Computed values

With GFN1-xTB (tight binding), we obtain for W₃SeS₄Te (Cm, #8) (remark: doubtful: it relaxed to a cell whose proportions differ from the given one's by over 8%) an orientationally averaged effective hole mass (harmonic average) of 0.805 m_0, a max. Γ phonon freq. (computed cell) of 419.1 cm-1 and a mixing enthalpy with respect to Cm W₃S₅Te and Cm W₃Se₅Te of -11.43 meV atom⁻¹.

Calculations on A15 V₃Ir with vdW-DF3-opt2 yield a density of electronic states g(E) within roughly 0.4 eV on either side of the Fermi level of 0.863 states/eV per atom.

Calculations on Ba₆Os₂N₆O (R3̄, #148) with r2SCAN yield a net magnetization of 0.1 μB/atom.

With SevenNet-0 (machine-learned potential), we obtain for the (100) surface of Ti2Ni (I4/mcm) (11.9 Å film) an E_surf of 2.0 J/m^2.

With r2SCAN, we obtain for a neutral vacant Ge site (VGe) in wurtzite-stannite Cu₂MnGeS₄ (32 atoms per supercell) a net spin magnetization integrated over the cell of 16 Bohr magnetons and a maximum local spin moment of 4.123 Bohr magnetons.

With rVV10, we obtain for a sheet of YFBr2 (Immm) (2 layers) an ionization energy of 7.4 eV.

Calculations on the (001) surface of MgZnSi2O6 (C2/c) (7.4 Å film) with HSE06 yield a calculated minimum vertical band gap of 4.419 eV.

In the lab, CdGeAs2 (I-42d) shows a band gap of 0.54 eV (298 K). With N12-SX, we obtain for chalcopyrite CdGeAs2 (I-42d) a calculated largest Eg near the Fermi energy of 0.479 eV and a calculated highest occupied to lowest unoccupied eigenvalue gap of 0.479 eV.

With Stillinger-Weber (force field), we obtain for Hg₂Zn₃Se₄Te (Imm2, #44) a volume per atom of 26 Å³ per atom.

Calculations on SrMg₂P₂O₈(101̄1) surface (P3̄, #147) (11.8-Å-thick slab) with HSE12s yield a conduction band minimum below the vacuum level of 1.6 eV.

Calculations on Sb on the Sn site (SbSn) in TiSn₂S₆ (titanium tin sulfide) (P3̄1m, #162) (doped with 16.7% antimony) with r²SCAN+rVV10 yield a density of electronic states g(E) within roughly 0.4 eV on either side of the Fermi level of 0.168 states/eV per atom.

With SG4, we obtain for the (10-10) surface of Y6GaSb2 (P-62m) (21.2 Å film) (remark: doubtful: it includes the strain energy of another functional's geometry) an E_surf of 1.0 J/m^2.

With r²SCAN+SOC, we obtain for the (110) surface plane of Mg₃PtAu₂ intermetallic (P4/mmm, #123) (11.2-Å-thick slab) (remark: doubtful: it includes the strain energy of another functional's geometry) an E_surf of 1.1 J/m^2.

Calculations on the (001) surface plane of BaSnS₃ (barium tin sulfide) (Pnma, #62) (21.8-Å-thick slab) with HSE06 yield an E_surf of 0.5 J/m^2.

With PBEsol, we obtain for the (110) surface plane of CoPdZn₂ intermetallic (P4/mmm, #123) (6.2-Å-thick slab) a net magnetization of 0.2 μB/atom.

Calculations on Sc₈As₂Se₅S (Immm, #71) with PBEsol yield a volume per atom of 19 Å³ per atom.

Calculations on V2Ru2Ga (Cmcm) with r²SCAN+SOC yield a density of electronic states g(E) within roughly 0.2 eV on either side of the Fermi level of 0.443 states/eV per atom.

Experiment gives Sr2VO4 (I4/mmm) a = 3.839, c = 12.548 Å (powder, 305 K, synchrotron XRD). With r2SCAN, we obtain for alpha-Sr2VO4 (I4/mmm) a unit cell dimension a of 3.794 Å, a unit-cell edge length c of 12.70 Å, a crystallographic density Dx of 5.270 g/cc, an avg. NN distance rNN of 2.096 Å and a smallest interatomic separation of 1.897 Å.

Calculations on FeCo₃Ni₃ intermetallic (R3m, #160) with MACE-MPA-0 (machine-learned potential) yield a G_VRH of 91.21 GPa, a Hill-averaged Young's modulus of 236.3 GPa, an elastic tensor component C11 of 340.7 GPa, an elastic tensor component C12 of 130.8 GPa, an elastic tensor component C13 of 103.0 GPa and an elastic tensor component C33 of 374.9 GPa.

Calculations on Ta₂Re₃W₂ intermetallic (Cm, #8) with BEEF-vdW (remark: doubtful: it includes the strain energy of another functional's geometry) yield a mixing enthalpy with respect to C2/m Ta₂W₅ and C2/m Ta₂Re₅ of -46.51 meV atom⁻¹.

With r2SCAN, we obtain for Au on the Ag site (AuAg) (site 3 of 3) in Ag₅Cu₂ intermetallic (I4/mmm, #139) (1 out of 25) an energy of substitution of -0.2 eV.

Calculations on the neutral H interstitial (Hᵢ) in Ga₆NP₂As₃ (C2, #5) (36-atom host supercell, chemical potentials taken from the elemental phases) with r2SCAN yield a formation enthalpy of 0.8 eV.

Calculations on CaRh₃GaGe (calcium rhodium gallium germanide) (P6̄m2, #187) with r2SCAN yield a density of electronic states g(E) within roughly 0.4 eV on either side of the Fermi level of 0.460 states/eV per atom.

With PBEsol, we obtain for Ta on the W site (TaW) in a sheet of Ag₂WSe₄ (silver tungsten selenide) (1 out of 4) a calculated largest Eg near the Fermi energy of 1.107 eV and a calculated highest occupied to lowest unoccupied eigenvalue gap of 0.000 eV.